Task: estimate the DFT (PBEsol) result for a neutral Ti monovacancy (V_Ti) (11-fold site) in monoclinic Ti₂PdNiSi₄ (space group Pm) (32-atom cell, from the pure elements).
Answer: E_form 2.41 eV

Q: What does DFT (PBEsol) give for the (11-20) surface of GaAl2P3 (space group P3m1) (5.8 Å film)?
A: The electron affinity χ is 5.21 eV.

Q: What does DFT (LDA) give for the (11-20) facet of trigonal Al₂GaP₂As (space group P3m1) (7.8 Å film)?
A: The electron affinity χ is 4.52 eV.

Task: estimate the hybrid DFT (HSE06) result for tetragonal TaAs (space group I4₁md) (remark: doubtful: the gap is so narrow that the bands may be crossed or inverted).
Answer: calculated energy gap 0.07 eV

Task: estimate the r2SCAN+D3(BJ)+SOC result for an In atom occupying a Sn lattice site (In_Sn) in cubic AgSn₂ (space group Fm-3m) (1 in 16) (remark: doubtful).
Answer: density of states within about 0.4 eV of the Fermi energy 0.462 states/eV per atom

Q: What does DFT (PBEsol) give for C15 NbCr₂ (space group Fd-3m)?
A: The cell parameter a is 6.864 Å.
In the lab, it shows a = 6.98 Å (C15).

Q: What does DFT (PBE) give for the (100) surface of FeNiB2 (space group I-4m2) (7.4 Å film)?
A: The vacuum work function is 4.91 eV.

Task: estimate the PBE0@PBE result for the (001) facet of tetragonal LaNbO₄ (11.5 Å film).
Answer: calculated smallest valence-to-conduction band gap at the same k-point 6.742 eV
As measured, bulk LaNbO4 (monoclinic fergusonite, C2/c) has a band gap of 4.35 eV (powder, UV-vis diffuse reflectance).

Q: What does PBE+D3(BJ) give for a sheet of CdI2-type TiTe₂ (2 layers)?
A: The cleavage energy Ecl is 0.67 J/m^2.

Q: What does DFT (LDA) give for monoclinic Si₂GeO₆ (space group C2) (remark: doubtful: it includes the strain energy of another functional's geometry)?
A: The mixing enthalpy with respect to P3221 SiO₂ and P3221 GeO₂ is 10.74 meV atom⁻¹.

Q: What does DFT (PBE) give for the (010) facet of orthorhombic HFeSe₂ (space group Pnnm) (5.9 Å film) (remark: doubtful)?
A: The separation of the film's two opposite outermost atomic planes is 5.615 Å.

Q: What does DFT (r2SCAN) give for a neutral P monovacancy (V_P) (site 1 of 2) in orthorhombic MgSiP₂O₈ (space group Amm2) (24-atom cell, from the pure elements) (remark: doubtful)?
A: The E_form is 9.90 eV.